According to PBEsol, TaHfInC (space group P-3m1) (on the lattice of TaNbInC) has a resistivity from phonons at 300 K (in the basal plane) of 25.37 μΩ cm, a resistivity from phonons at 300 K (along c) of 66.02 μΩ cm, an electron-phonon coupling constant λ of 0.234 and an electrons' mean free path at 300 K of 10.79 nm.

According to LDA, orthorhombic Y2NiCu (space group Amm2) has a density of states within about 0.2 eV of the Fermi level of 0.674 states/eV per atom and a mean Fermi velocity of 3.989 10⁵ m/s.

At the PBEsol level, orthorhombic ScOF (scandium oxide fluoride) (space group Pnma) shows a lattice constant a of 7.222 Å, a lattice constant b of 3.405 Å, a lattice constant c of 5.392 Å, a density of 4.005 g/cm³ and a mean distance to the nearest neighbour of 2.109 Å.

At the PBEsol+D3(BJ) level, tetragonal Sr2IrH5 (space group I4mm) (+3.6% uniaxial strain along [001], other dimensions held) shows a calculated band gap of 0.59 eV.

At the PBEsol level, orthorhombic IrAl5 (space group Pmmm) (+2.4% biaxial strain in the (010) plane, other dimensions held) shows a density of states within about 0.2 eV of the Fermi level of 0.370 states/eV per atom, an energy relative to the unstrained cell of 14.39 meV/atom and a mean in-plane stress, positive in tension of 6.011 GPa.

According to MACE-MPA-0 (machine-learned potential), Li2O (space group Fm-3m) has a volume of 8.4 Å³ per atom. Experimentally, Li2O (Fm-3m) has a volume of 8.23 Å³/atom (diffraction).

According to GLLB-SC, triclinic ZnTlAlSe3Te (space group P1) (-0.5% biaxial strain in the (001) plane) has a calculated band gap of 1.24 eV.

At the PBEsol+DMFT level, tetragonal TaCoPtZn (space group I-4m2) shows a largest lasting moment of a d shell in the paramagnet of 0.183 μB, a largest instantaneous moment of a d shell of 1.425 μB and a mass enhancement of the quasiparticles of 1.196.

According to LDA, tetragonal CdIn2GeSb4 (space group I-42m) has a shear modulus (Hill average) of 22.76 GPa, a Young's modulus (Hill average) of 58.99 GPa, an elastic constant C11 of 69.43 GPa, an elastic constant C12 of 37.63 GPa, an elastic constant C13 of 38.14 GPa and an elastic constant C33 of 67.18 GPa.

At the PBEsol level, wurtzite ZnTe (space group P63mc) (+2.25% shear strain between [0001] and [1-100]) (remark: without LO-TO splitting) shows a highest zone-center phonon frequency of 184 cm⁻¹. In experiments on unstrained ZnTe (zinc blende, F-43m), the highest zone-centre phonon is 177 cm⁻¹ (single crystal, 300 K, off-resonance Raman).

According to rVV10, monoclinic Pd2S2IBr3 (space group Pm) (remark: without LO-TO splitting) has a highest zone-center phonon frequency of 309 cm⁻¹.

According to r2SCAN, orthorhombic YAlO3 (yttrium monoaluminate) (space group Pnma) (+2.4% uniaxial strain along [100], other dimensions held) (remark: without LO-TO splitting) has a highest zone-center phonon frequency of 709 cm⁻¹.

According to LDA, Cd3HgSTe3 (space group R3m) has a formation energy of -0.35 eV per atom.

According to LDA, Fe2Ni2Al (space group R-3m) has a density of states within about 0.2 eV of the Fermi level of 1.127 states/eV per atom, a spin polarisation near the Fermi level of -55.62 % and a largest spin moment on one atom of 2.308 μB.

At the PET-OMAD-S (machine-learned potential) level, MgZnIn4O8 (space group F-43m) (remark: without LO-TO splitting) shows a highest zone-center phonon frequency of 575 cm⁻¹.

According to r2SCAN, triclinic CuNb2S5O (space group P1) has a mean distance from S to its 2 nearest neighbours of 2.333 Å.